[r2SCAN+rVV10] Al₄Ga₃P₇ in R3m, No. 160, Cd_Ga defect (site 3 of 3), 1-in-9 replacement: computed width of the largest electronic gap close to E_F = 1.493 eV, computed energy separation between the highest filled and lowest empty states = 0.000 eV
[DFT (PBE)] GaAl5N6 in Cm, neutral H interstitial, 36-atom cell: largest atomic shift in the host crystal = 0.500 angstrom
[DFT (PBE)] ordered Cd₀.₅Hg₀.₅S₀.₁₂₅Se₀.₁₂₅Te₀.₇₅ in Pmm2, No. 25: formation energy per atom = -0.31 eV atom⁻¹
[DFT (PBE)] Na₄AsBr in I4/mmm, No. 139: length of lattice vector a = 6.706 angstrom, c-axis lattice parameter = 7.801 angstrom
[rSCAN] ordered K₀.₅Na₀.₅H(110) in P4/mmm, No. 123, 7.7 Å thick film: ionization potential = 3.94 eV
[DFT (r2SCAN)] AlTaO4 in I41md, Nb substituting for Ta, 1 in 6: computed width of the largest electronic gap close to E_F = 2.940 eV, computed energy separation between the highest filled and lowest empty states = 2.940 eV
[DFT-LDA] HfGe2Si3N8 in Cm: electron effective mass = 0.38 m_e
[DFT (PBE)] TaNO(001) in C2/m, No. 12, 12.9 Å thick film: ionization potential = 6.04 eV
[PBE+D3(BJ)] hexagonal germanium oxide (remark: doubtful: it includes the strain energy of another functional's geometry): formation energy per atom = -1.43 eV atom⁻¹; vs observed: formation enthalpy -551 kJ/mol (hexagonal, 298 K)
[DFT (PBEsol)] Cr₃S₄(001) in C2/m, No. 12, 15.5 Å thick film (remark: not the ground state): γ_surf = 1.54 J/m^2
[optB88-vdW] Mo₄Ti₃(110) in C2/m, No. 12, 8.5 Å thick film: DOS near E_F (about ±0.2 eV) = 1.270 states/eV per atom
[DFT (PBEsol)] W₃Ge₂Si₄(010) in Fmm2, No. 42, 6.9 Å thick film: DOS near E_F (about ±0.2 eV) = 0.711 states/eV per atom
[DFT-LDA] Ga₂FeHf₆ in P6̄2m, No. 189, neutral Fe_Hf defect (13-fold site), simulation box of 27 atoms: DOS near E_F (about ±0.4 eV) = 0.998 states/eV per atom, spin polarization near the Fermi level = -3.94 %, net spin magnetic moment per cell = 1.559 μB, largest atomic spin magnetic moment = 1.998 μB
[DFT-LDA] tetragonal SiS2 in I-42d, (110) surface, 17.1 Å film: ionization potential = 6.83 eV
[HSE06@PBE] potassium tetraselenoantimonate in R3c, No. 161, As_Sb defect, 1-in-4 replacement (remark: doubtful): computed width of the largest electronic gap close to E_F = 2.229 eV
[HSE06@PBE] SnSi3 in Cmcm: computed E_g = 0.78 eV
[DFT (PBEsol)] Ru₂VTa(110) in P4/mmm, No. 123, 6.2 Å thick film: γ_surf = 2.91 J/m^2
[MACE-MPA-0 (machine-learned potential)] NbTa₂Na₃O₉ in P3̄m1, No. 164 (remark: doubtful: the cell and its end members may not have kept one structure): alloy formation enthalpy from the Pm3̄m parent compounds NaTaO₃ and NaNbO₃ = -1.447 meV atom⁻¹
[r2SCAN+rVV10] ordered Hf₀.₇₅Zr₀.₂₅N(100) in Imm2, No. 44, 6.3 Å thick film: computed E_g = 0.00 eV
[DFT (PBE)] nickel monoaluminide(112̄0) in R3̄m, No. 166, 4.1 Å thick film: E_vac − E_F = 4.34 eV; vs observed: NiAl (CsCl structure (B2), Pm-3m): work function 4.81 eV ((110) face, photoemission low-energy cutoff)
[PET-OMat-S+D3(BJ) (machine-learned potential)] Mg₂PbIBr₅ in Pm, No. 6: bulk modulus = 18 GPa
[rVV10] ordered InSe₀.₅S₀.₅ in R3m, No. 160, isolated sheet, 2-layer stack: computed minimum direct band gap = 1.152 eV
[PBE+D3(BJ)] ordered Li₀.₈Na₀.₂F in I4/mmm, No. 139, Cd_Li defect (site 1 of 2), 1-in-20 replacement: net spin magnetic moment per cell = 1 μB, largest atomic spin magnetic moment = 0.243 μB
[DFT (PBE)] GaAuPAs(112̄0) in R3m, No. 160, 7.8 Å thick film: average nearest-neighbour interatomic distance = 2.369 angstrom, slab thickness d between the centres of the outermost atoms = 6.453 angstrom, min. internuclear distance = 2.318 angstrom
[LAK] SnHfSSe₃ in P3m1, No. 156, Sb_Se defect (site 1 of 3), 1-in-12 replacement (remark: doubtful: the moment doesn't fit the electron count, so bands are partly filled on this k-mesh): net spin magnetic moment per cell = 0.556 μB, largest atomic spin magnetic moment = 0.127 μB
[WC] NiPtCo in P4/nmm, No. 129: DOS near E_F (about ±0.4 eV) = 1.240 states/eV per atom, spin polarization near the Fermi level = -53.15 %, largest atomic spin magnetic moment = 1.738 μB
[DFT (PBEsol)] ordered Al₀.₂₅Ga₀.₇₅N in Amm2, No. 38: ρ = 5.444 g/cm3, average nearest-neighbour interatomic distance = 1.918 angstrom, length of lattice vector a = 3.160 angstrom, unit-cell parameter b = 6.319 angstrom, c-axis lattice parameter = 8.928 angstrom, average bond length from Ga to its 4 closest atoms = 1.945 angstrom
[DFT (PBEsol)] Ge₂SiN₄(010) in P2₁/m, No. 11, 6.1 Å thick film: ionization potential = 6.25 eV
[DFT (PBE)] wurtzite indium monoantimonide(112̄0), 9.1 Å thick film: ionization potential = 4.70 eV; vs observed: InSb (F-43m): ionisation energy 4.8 eV (photoemission threshold)
[MACE-MPA-0 (machine-learned potential)] ordered MgS₀.₅Se₀.₅ in R3m, No. 160, Cd_Mg defect (next to 3 S and 1 Se), 1-in-14 replacement: energy of substitution = 1.42 eV
[DFT (PBEsol)] CuAl₂(100) in C2/m, No. 12, 11.9 Å thick film: γ_surf = 1.24 J/m^2
[SevenNet-l3i5 (machine-learned potential)] Zn₂CuIrLu₄ in R3̄m, No. 166: Voigt–Reuss–Hill shear modulus = 25.15 GPa, Young's modulus E in the Hill approximation = 68.57 GPa, elastic constant C11 = 117.4 GPa, elastic constant C12 = 63.85 GPa, elastic constant C13 = 66.64 GPa, elastic constant C33 = 123.7 GPa